First-principles data

In experiments on GaTaO4 (P2/c), the band gap is 4.61 eV (powder, diffuse reflectance). HSE06 predicts that GaTaO4 (space group C2/m) has a calculated energy band gap of 5.8 eV. r2SCAN gives ThPdSi (space group I41md) a calculated energy band gap of 0.0 eV. HSE06 gives Ga7Ta8ReF48 (space group P1) a calculated energy band gap of 2.5 eV. r2SCAN predicts that CrNiB (space group Cmcm) (without spin polarization) has a calculated energy band gap of 0.0 eV. r²SCANh gives Be8Cd7PbGe16P32 (space group I-4) a calculated energy band gap of 0.5 eV. HSE06 predicts that Rb2PbO2 (space group P-1) has a calculated energy band gap of 2.7 eV. HSEsol predicts that Sc16Ge7BSe32 (space group P-43m) has a calculated energy band gap of 0.0 eV. HSE06 gives ErBiO3 (space group Ibca) (remark: 4f levels left out) a calculated energy band gap of 3.2 eV.